## IrNiO4, (001) film, about 10 Å thick (on the ordered crystal's own axes), with N for the outermost O
GGA-PBEsol results
net magnetic moment: 0.03 μB/atom

## AgNiO2 (C2/c)
HSE12 results
net magnetic moment: 0.25 μB/atom

## β-Co, (1 1 1)-oriented surface, 14.0 Å thick layer
r²SCAN results
net magnetic moment: 1.79 μB/atom

## cubic Hf$_{2}$Co$_{6}$B (Fm$\bar{3}$m)
PBEsol+SOC results
net magnetic moment: 0.26 μB/atom

## MoRbPO5Cl (P4/nmm, #129), (100) surface, t_film = 6.5 Å
HSE06 results
net magnetic moment: 0.11 μB/atom

## hexagonal Co$_{3}$Ni (P6$_{3}$/mmc), (10$\bar{1}$0)-oriented surface, 8.5 Å thick layer
HSE06 results
remark: doubtful: the cells may be in different spin or electronic states, so their differences needn't come from the stated change
net magnetic moment: 1.60 μB/atom

## tetragonal Hf$_{3}$Mn$_{2}$Ir (P4/mmm), (1 1 0)-oriented surface, 8.9 Å thick layer
r²SCAN results
net magnetic moment: 0.53 μB/atom

## tetragonal Ti$_{4}$VFe$_{5}$ (P4/mmm)
r²SCAN results
remark: doubtful
net magnetic moment: 0.27 μB/atom

## hexagonal MnAu$_{3}$ (P6$_{3}$/mmc), (0001)-oriented surface, 9.4 Å thick layer
GGA-PBEsol results
remark: not the ground state
net magnetic moment: 1.12 μB/atom

## orthorhombic Ir$_{2}$Ni (Pnma), (0 0 1)-oriented surface, 3.9 Å thick layer
r²SCAN+SOC results
net magnetic moment: 0.55 μB/atom

## YNi$_{2}$Sb$_{2}$, (100)-oriented slab, ~9 Å thick, indexed on the ordered crystal's axes, outermost Ni replaced by Fe
HSEsol results
net magnetic moment: 0.33 μB/atom

## tetragonal MoSn$_{2}$O$_{6}$ (P4$_{2}$/mnm), (0 0 1)-oriented surface, 19.4 Å thick layer
HSE06 results
net magnetic moment: 0.11 μB/atom

## Mn3Ge (Pm-3n)
LDA results
net magnetic moment: 0.37 μB/atom
experimental value: Mn3Ge (D0_22, I4/mmm): saturation moment per atom 0.23 μB (298 K, composition Mn3.4Ge)

## CuAgMnSiS4 (I-4)
SCAN results
net magnetic moment: 0.62 μB/atom

## monoclinic Ni$_{4}$ZnO$_{5}$ (C2/m), (1 0 0)-oriented surface, 8.5 Å thick layer
HSE06 results
remark: not the ground state
net magnetic moment: 0.40 μB/atom

## monoclinic MnFe$_{3}$Ni$_{2}$ (C2/m), (0 0 1)-oriented surface, 10.4 Å thick layer
r²SCAN results
net magnetic moment: 2.24 μB/atom

## NpPd3 (P63/mmc), (0001) surface, 16.5 Å film
GGA-PBEsol results
net magnetic moment: 0.85 μB/atom

## TaCoNi2, (100) film, about 7 Å thick, with Mn for the outermost Co
GGA-PBEsol results
net magnetic moment: 0.52 μB/atom

## Mg2MnSe3 (Imm2), (100) surface, 6.3 Å film
optPBE-vdW results
remark: not the ground state
net magnetic moment: 0.83 μB/atom

## RuCu6Ni2 (Immm)
HSE06 results
net magnetic moment: 0.37 μB/atom

## tetragonal NpNi$_{2}$Ge$_{2}$ (I4/mmm)
rVV10 results
remark: not the ground state
net magnetic moment: 0.80 μB/atom

## ilmenite NiTiO$_{3}$ (R$\bar{3}$)
BEEF-vdW results
net magnetic moment: 0.40 μB/atom
experimental value: saturation moment per atom 0.446 μB (in a saturating field, 1.5 K, pulsed-field magnetisation)

## Na3SbCo2O6 (C2/m)
GGA-PBEsol results
net magnetic moment: 0.50 μB/atom

## SrCuMnTe3 (P21/m), (010) surface, 4.1 Å film
GGA-PBEsol results
net magnetic moment: 0.67 μB/atom